Formula & Symmetry & Case & Functional & Result & measured \\
\hline
ytterbium oxychloride (YbOCl) & P2$_1$3, #198 & - & r2SCAN+rVV10 & net magnetic moment μ 0.3 Bohr magnetons per atom & YbOCl (layered trigonal R-3m): saturation moment per atom = 0.5333 μB (single crystal, in a saturating field, along c, 1.8 K, vibrating sample magnetometry) \\
CaLuCuS3 & P21/m & - & HSEsol & calculated energy band gap 1.6 eV & - \\
TeSe2 & Pbca & no spin & r2SCAN+rVV10 & density 5.08 g/cm³; cohesive energy 2.54 eV/atom & - \\
Hf$_4$Nb$_3$O$_{18}$Ta & P1, #1 & - & HSE & calculated E$_g$^dir 4.41 eV & - \\
Al$_3$GdNi$_2$ & P6/mmm, #191 & - & r²SCAN & shear modulus of elasticity 79.5 GPa; Young modulus 196 GPa & - \\
Ag$_{10}$MnO$_2$ & R$\bar{3}$m, #166 & - & r²SCAN & average volume per atom 16 Å3/atom & - \\
Li2Pt3Cu & P63/mmc & - & r²SCAN & formation enthalpy -0.5 eV/atom & - \\
Ac$_2$Br$_2$O$_4$Th & I4/mmm, #139 & - & r2SCAN+rVV10 & density 8.31 g/cm³; formation energy with respect to competing phases 38 meV atom⁻¹; cohesive energy 6.77 eV/atom & - \\